Simulation summary

delta-titanium dihydride
functional: LDA
volume per atom: 7 Å³/atom
measured: volume 7.42 Å³/atom (diffraction)

cubic SrZrO3 (Pm-3m), at 3 GPa
functional: PBE
volume per atom: 14 Å³/atom
measured: SrZrO3 (Pnma) at ambient pressure: volume 13.79 Å³/atom (diffraction)

Ge₂BiSb₃S₈ (C222)
functional: optB88-vdW
volume per atom: 25 Å³/atom

VRh3 (Pm-3m)
functional: PBEsol
volume per atom: 13 Å³/atom
measured: volume 13.55 Å³/atom (diffraction)

Cu₂InGaTe₄ (I4̄)
functional: r²SCAN
volume per atom: 29 Å³/atom

cubic germanium monosulfide (Fm3̄m)
functional: r²SCAN
volume per atom: 20 Å³/atom
measured: GeS (Pnma): volume 20.48 Å³/atom (diffraction)

HfZrTi2O8 (Cmm2)
functional: PBE
volume per atom: 12 Å³/atom

In3GaPAs3 (R3m), +1.5% uniaxial strain along [11-20]
functional: PBEsol
volume per atom: 26 Å³/atom

Ba₂ZnBiSb (Ima2), (100) plane strained biaxially by +2.4%
functional: PET-OMat-S (machine-learned potential)
volume per atom: 39 Å³/atom

1T-titanium diselenide, at 3 GPa
functional: GFN1-xTB (tight binding)
remark: doubtful: it relaxed to a cell whose proportions differ from the given one's by over 8%
volume per atom: 19 Å³/atom
measured: TiSe2 (P-3m1) at ambient pressure: volume 21.80 Å³/atom (diffraction)

Cu2PdSn (Fm-3m)
functional: r²SCAN
remark: doubtful
volume per atom: 15 Å³/atom

LaBi₃O₈ (Cm)
functional: MACE-MPA-0 (machine-learned potential)
volume per atom: 15 Å³/atom